formula & space group & case & theory & remark & result & measured \\
\hline
CaGePd3 & Imma, no. 74 & - & r2SCAN-L & doubtful: it includes the strain energy of another functional's geometry & formation energy -0.57 eV atom⁻¹ & - \\
BeF4Na2 & I-42m, no. 121 & - & DFT-PBEsol & - & frequency of the lowest Γ-point optical mode (negative values denote imaginary frequencies) 72.60 cm⁻¹; mean electronic dielectric constant ε_∞ 1.789; n_avg (long-wavelength limit, mean over directions) 1.337; birefringence (n_e − n_o) -0.003 & - \\
C4H4N6O5 & P21/c, no. 14 & - & r2SCAN+D3(BJ) & - & volume per atom 9.5 Å³ per atom & volume 9.84 Å³/atom (294 K, diffraction) \\
ordered Al0.8Ga0.2As & I-4, no. 82 & - & GFN1-xTB (tight binding) & - & frequency of the lowest Γ-point optical mode (negative values denote imaginary frequencies) 79.92 cm⁻¹ & - \\
tetragonal calcium titanate perovskite & - & uniaxial [110] strain of +0.75% & MACE-MPA-0 (machine-learned potential) & - & volume per atom 11.6 Å³ per atom & unstrained CaTiO3 (I4/mcm): volume 11.76 Å³/atom (298 K, diffraction) \\
Sn3Mn3Se2Te4 & P3m1 & - & vdW-DF & - & density of states N(E) averaged over approximately E_F ± 0.4 eV 0.431 states/eV per atom; spin polarization around the Fermi energy -28.92 %; maximum local spin moment 4.631 μB & - \\
CaFeOS & P21 & on the lattice of CaFeOSe & DFT-PBEsol & - & maximum local spin moment 3.098 μB & - \\
O6Pd3Zn & Cmmm, no. 65 & uniaxial [010] strain of -1.5%, laterally clamped & DFT-PBEsol & - & median optical transition energy 2.427 eV; energy difference ΔE with respect to the unstrained lattice 2.999 meV per atom; axial stress under uniaxial loading (tensile positive) -5.439 GPa & - \\
AgPt2 & Cmmm, no. 65 & - & DFT (LDA) & doubtful: it includes the strain energy of another functional's geometry & formation energy 0.09 eV atom⁻¹ & - \\
Al2Fe6N & P4/mmm, no. 123 & - & DFT-PBEsol & - & spin polarization around the Fermi energy -27.87 %; maximum local spin moment 2.207 μB; magnetocrystalline anisotropy energy (positive for an easy axis) -0.016 meV per atom; magnetocrystalline anisotropy energy density (positive for an easy axis) -0.238 MJ/m³; orbital moment of the most magnetic element 0.037 μB & - \\
ferric arsenate & I41/a, no. 88 & under 6 GPa pressure & DFT-r2SCAN & - & net magnetic moment μ 0.83 μB per atom & - \\
CMoN2Ti2 & I4mm, no. 107 & under 8 GPa pressure & DFT-PBEsol & - & density of states N(E) averaged over approximately E_F ± 0.4 eV 0.424 states/eV per atom & - \\